DFT results

| Crystal | Space group | Case | Theory | Theoretical band gap [eV] | experiment |
|---|---|---|---|---|---|
| Ba2AgCuS4 | P4/mmm | - | DFT-PBEsol | 0.0 | - |
| CuAu-ordered Al0.5Ga0.5N | - | - | PBE0 | 4.9 | - |
| MgBi2O6 | P-31m | - | HSE12s | 2.0 | MgBi2O6 (P42/mnm): optical gap = 1.61 eV (diffuse reflectance) |
| Ga2Te5 | I4/m | ε_[100] = +2.25%, uniaxial | LDA (VWN) | 1.0 | Ga2Te5 (I4/m): smallest direct gap = 1.36 eV (film, optical absorption corrected for scattering) |
| LiZn2GaO4 | I-42m | - | PBEsol+SOC | 1.8 | - |
| AgAlSTe | I2_12_12_1 | fixed AgGaSTe cell | TASK | 2.3 | - |
| CaInSe2 | P4/mmm | - | DFT-HSE06 | 0.0 | - |
| Ru3AlNi2 | P3m1 | - | DFT-r2SCAN | 0.0 | - |
| Ba2SnPbO6 | C2/m | - | DD-r²SCANH | 1.9 | - |
| Ti2MoCu | P4/mmm | - | DFT-HSE06 | 0.0 | - |
| Sn2SiSe6 | R-3 | - | CAM-B3LYP | 3.4 | - |
| ordered MgS0.8Se0.2 | C2/m | - | mTASK | 5.0 | - |
| ScTaN2O | Pmc2_1 | - | DFT-HSE06 | 2.5 | - |
| Na3Tl2Br5 | C2/m | - | BEEF-vdW | 3.6 | - |
| ZrCu2Si2 | Fmmm | - | DFT-HSE06 | 0.0 | - |
| TiMoGe | Pmm2 | fixed TiNbGe cell | TASK | 0.0 | - |